First-principles data

| Compound | Space group | Case | Method | Remark | Energy of formation [eV/atom] | lab value |
|---|---|---|---|---|---|---|
| CrNi$_3$Rh$_2$ | No. 12 | - | r2SCAN | - | 0.0 | - |
| AsBa$_6$N | No. 12 | - | r2SCAN+rVV10 | - | -0.6 | - |
| Mo$_3$Sb$_7$ | No. 229 | - | AM05 | - | -0.1 | - |
| C$_4$Cl$_2$F$_6$N$_4$PS$_4$ | No. 15 | - | r2SCAN+rVV10 | - | -0.8 | - |
| Cs3Sb2Br9 | P-3m1 | - | revTPSS | - | -1.3 | - |
| A15 Ti3Ir | Pm-3n | - | r2SCANh | - | -0.6 | - |
| Sm5Tl3 | I4/mcm | - | r2SCAN | - | -0.5 | - |
| PtS | No. 131 | - | PBE0 | - | -0.6 | formation enthalpy = -81.6 kJ/mol (cooperite) |
| AlSb | - | - | revTPSS | - | -0.1 | formation enthalpy = -50.2 kJ/mol (cubic, 298 K) |
| AgBa$_2$Si | No. 160 | - | r2SCAN+rVV10 | - | -0.4 | - |
| Cl$_6$NaTe | No. 12 | - | r2SCAN+rVV10 | - | -1.0 | - |
| Co$_5$Ga$_2$Sm$_2$ | No. 166 | - | r2SCAN | - | -0.2 | - |
| FSbSrTe$_2$ | No. 129 | - | r2SCAN+rVV10 | - | -1.7 | - |
| RbPu2O6 | P-1 | - | r2SCAN | - | -2.7 | - |
| BiGe$_2$Sr$_5$ | No. 140 | - | r2SCAN | - | -0.8 | - |
| CoCr$_4$FeS$_8$ | No. 216 | - | r2SCAN | - | -0.9 | - |
| Br$_4$C$_6$O$_2$Rb | No. 19 | - | r2SCAN | - | -0.3 | - |
| CaYB | Cmcm | - | r2SCAN | - | -0.2 | - |
| BiO$_6$Sr$_4$ | No. 167 | - | r2SCAN | - | -2.5 | - |
| Ba$_2$CoO$_6$Sb | No. 12 | - | r2SCAN+U | - | -2.3 | - |
| Cs$_2$KS$_7$U$_2$ | No. 63 | - | r2SCAN+rVV10 | - | -1.5 | - |
| C26H22Cl2IrN6 | P-1 | - | r2SCAN+rVV10 | - | 0.0 | - |
| Cl$_3$ORb$_6$ | No. 167 | - | r2SCAN+rVV10 | - | -1.7 | - |
| filled skutterudite LaOs$_4$Sb$_{12}$ | - | - | MS2 | - | -0.2 | - |
| kyawthuite (BiO$_4$Sb) | No. 15 | - | revTPSS | - | -1.4 | - |
| cubic Laves phase LaPt$_2$ | - | - | PBE0 | - | -1.2 | - |
| B0.946Ga0.054N | P63/mmc | random alloy | r2SCAN+rVV10 | The cell didn't keep the structure that is given, since its layers have bonded to each other (one Ga-N contact between them has closed from 3.33 to 2.06 Å), so its values are those of a distorted form | -1.3 | - |
| double perovskite CoFeLa$_2$O$_6$ | No. 14 | - | r2SCAN+U | - | -2.7 | - |
| BiCaF$_6$ | No. 148 | - | r2SCAN | - | -2.9 | - |
| Mn$_2$Ti | No. 194 | - | r2SCAN0 | - | 0.1 | formation enthalpy = -87 kJ/mol (at 298 K, by drop calorimetry) |
| VCo3 | P63/mmc | - | r2SCANh | - | 0.0 | - |
| BrSSb | No. 62 | - | revTPSS | - | -0.5 | - |